Computed values

As measured, unstrained HfO2 (P21/c) has a volume of 11.53 Å³/atom (diffraction). DFT (PBE) predicts that monoclinic HfO2 (P21/c) (-1.5% biaxial strain in the (010) plane) has a V/N of 12 Å³/atom.

DFT (PBE) predicts that V3Ta2CN4 (No. 156) (biaxial ε∥ = +2.4%, (10-10) plane) has a V/N of 10 Å³/atom.

DFT (PBE) predicts that Zn3Cd2MgO6 (No. 156) (remark: doubtful: the gap is so narrow that the bands may be inverted) has an electron effective mass of 0.13 m₀.

DFT (PBE) predicts that CaSbCl (No. 69) has a density of 3.895 g/cc, a mean distance to the closest neighbouring atom of 2.844 Å, a lattice constant a of 6.736 Å, a lattice constant b of 8.591 Å, a c-axis length of 11.63 Å and a mean distance d_avg of the 4 nearest atoms from the Cl site of 2.820 Å.

Measurements on unstrained SiC (alpha, wurtzite, P63mc) find an electron mass of 0.6 m_e (300 K). DFT (r2SCAN) gives 10H-silicon carbide (No. 156) (+1.2% strain applied along the [1-100] axis) an electron effective mass of 0.47 m₀.

DFT (LDA) predicts that VMnO4 (No. 65) has a density of states N(E) averaged over approximately EF ± 0.2 eV of 0.538 states/eV per atom, a spin polarisation near the Fermi level of -31.96 % and a largest atomic spin magnetic moment of 2.415 μ_B.

SevenNet-0 (machine-learned potential) predicts that PbSi3Ge4 (No. 156) has an E_form of 0.1 eV/atom.

DFT (PBE) predicts that PdCs2I6 (No. 139) (remark: without LO-TO splitting) has a top zone-centre optical mode of 200 cm-1.

DFT (r2SCAN) gives Ni3LaBa2O7 (No. 47) a largest atomic spin magnetic moment of 1.500 μ_B.

rigid-ion Morse (force field) gives Co2MgO3 (No. 36) a K0 of 117 GPa.

DFT (PBE) predicts that MoReS2Te2 (Imm2) (+3% biaxial strain in the (001) plane) has a lattice constant a of 7.279 Å, a lattice constant b of 7.587 Å, a c-axis length of 9.882 Å, a density of 7.321 g/cc, a mean distance to the closest neighbouring atom of 2.510 Å and a shortest bond length from S to its first coordination sphere of 2.352 Å.

DFT (r2SCAN) predicts that NbFePb2O6 (No. 123) (biaxial ε∥ = -1.6%, (001) plane) has a V/N of 13 Å³/atom.

DFT (r2SCAN) gives Ni5Pd4Fe2Mn (No. 25) (biaxial ε∥ = -1.2%, (100) plane) a magnetization M of 1.2 μB per atom.

DFT (PBEsol) predicts that SnGeSi2O8 (Imm2) (+1.2% biaxial strain in the (100) plane) has a lattice constant a of 6.150 Å, a lattice constant b of 6.397 Å, a c-axis length of 5.830 Å, a density of 5.438 g/cc, a mean distance to the closest neighbouring atom of 1.822 Å and a shortest bond length from Ge to its first coordination sphere of 1.883 Å.

PET-OMat-S (machine-learned potential) predicts that NbSiP (No. 129) has a Hill-averaged shear modulus GH of 108.6 GPa, a polycrystalline Young's modulus (Hill) of 269.3 GPa, a C11 of 304.5 GPa, a C12 of 114.4 GPa, a C13 of 86.03 GPa and a C33 of 374.3 GPa.

rigid-ion Morse (force field) predicts that barium orthostannate (No. 62) has a lowest q = 0 optical phonon frequency ν_opt (minus sign if imaginary) of -108.2 cm-1.

DFT (r2SCAN) predicts that CaC2-type lutetium dicarbide (remark: without LO-TO splitting) has a top zone-centre optical mode of 1660 cm-1.

DFT (PBE) gives Pt3Se4S2 (No. 146) (biaxial ε∥ = +1%, (0001) plane) (remark: doubtful) a density of states N(E) averaged over approximately EF ± 0.2 eV of 0.177 states/eV per atom.

DFT (PBEsol) predicts that Cd4TeSe2S (No. 111) has a lattice constant a of 6.124 Å, a c-axis length of 6.129 Å, a density of 5.542 g/cc and a mean distance to the closest neighbouring atom of 2.606 Å.

When TaN (P-6m2) is measured, the bulk modulus is 369 GPa (powder, synchrotron XRD in a diamond anvil cell to 41 GPa). DFT (PBE) gives tantalum nitride (No. 225) (same cell size and shape as ZrN) a K0 of 184 GPa.

When Al0.75Ga0.25N (alloy, wurtzite, P63mc) is measured, the band gap is 5.25 eV (film, 300 K, deep-UV photoluminescence). DFT (r2SCAN) gives Al3GaN4 (No. 9) a calculated minimum direct energy gap of 3.865 eV.

DFT (PBEsol) gives In2PN (No. 115) an E_form of 0.0 eV/atom.

DFT (PBEsol) gives Ba2YTaF12 (C222) (+1% uniaxial strain along [010]) a strain-induced change in total energy of 0.167 meV/atom and an axial stress under uniaxial loading (tensile positive) of 0.362 GPa.

PBE+D3(BJ) gives Ga4TeSeS2 (P3m1) a lowest q = 0 optical phonon frequency ν_opt (minus sign if imaginary) of 23.45 cm-1.

DFT (PBE) predicts that WTa3C4 (No. 15) has a density of states N(E) averaged over approximately EF ± 0.4 eV of 0.329 states/eV per atom and an energy relative to the C2/m ordering with 46% unlike pairs of 1.394 meV/atom.

optB88-vdW gives MoWS2Se2 (No. 156) (biaxial ε∥ = -3.6%, (0001) plane) (remark: doubtful: the gap is so narrow that the bands may be inverted) a mh* (harmonic average over directions) of 0.863 m₀.

PET-OMAD-S (machine-learned potential) gives a freestanding sheet of GaIn3Se3S (strained -0.75% along both in-plane axes) a lowest q = 0 optical phonon frequency ν_opt (minus sign if imaginary) of 35.97 cm-1.

DFT (PBEsol) gives In4Co3Au (No. 156) a V/N of 18 Å³/atom.

DFT (r2SCAN) gives Ge5Si11 (No. 6) ((010) plane strained biaxially by +2%, remaining dimensions unchanged) a mean distance to the closest neighbouring atom of 2.397 Å, a shortest bond length from Ge to its first coordination sphere of 2.408 Å and a longest Ge bond length in the first coordination shell of 2.496 Å.

rev-vdW-DF2 predicts that PtZrSe4 (No. 10) (external pressure of 0.5 GPa) has a calculated bandgap of 0.0 eV.

Experimentally, unstrained GaN (zincblende, F-43m) has an electron mass of 0.15 m_e. DFT (PBEsol) gives cubic gallium nitride (biaxial ε∥ = +3%, (110) plane) an electron effective mass of 0.13 m₀.

In experiments on unstrained GeBi2Te4 (R-3m), the band gap is 0.18 eV. r2SCAN+rVV10 gives GeBi2Te4 (No. 160) (biaxial ε∥ = -3%, (0001) plane) a calculated bandgap of 0.3 eV.